Computed values

Within DFT-LDA, CoNi₃ (space group R-3m, no. 166) ((0001) in-plane biaxial strain of +3%, no out-of-plane cell relaxation) is found to have a density of states N(E) averaged over approximately EF ± 0.2 eV of 1.347 states/eV per atom, a mean magnitude of the group velocity on the Fermi surface of 2.677 10⁵ m/s, a degree of spin polarisation around EF of -73.64 %, a largest local magnetic moment (spin contribution) of 1.589 μB, a strain energy of 32.01 meV atom⁻¹ and a half-trace of the in-plane stress tensor (compression negative) of 15.86 GPa. Experiment gives unstrained CoNi3 (alloy, Fm-3m) an ordered moment of 1.9 μB (for Co, neutron diffuse scattering).
Within vdW-DF-C09, Al2NiAg (space group R3m) (on the lattice of Co2NiAg) is found to have a density of states N(E) averaged over approximately EF ± 0.2 eV of 0.386 states/eV per atom and a mean magnitude of the group velocity on the Fermi surface of 6.046 10⁵ m/s.
Within GGA-PBEsol, SrMnSi₂ (space group I4/mmm, no. 139) (at 4 GPa) is found to have a density of states N(E) averaged over approximately EF ± 0.2 eV of 0.667 states/eV per atom, a degree of spin polarisation around EF of -30.06 % and a largest local magnetic moment (spin contribution) of 1.996 μB.
Within WC, TiNiSi₂ (space group P4/mmm, no. 123) (under uniaxial strain of +2% in the [001] direction) is found to have a density of states N(E) averaged over approximately EF ± 0.2 eV of 0.490 states/eV per atom.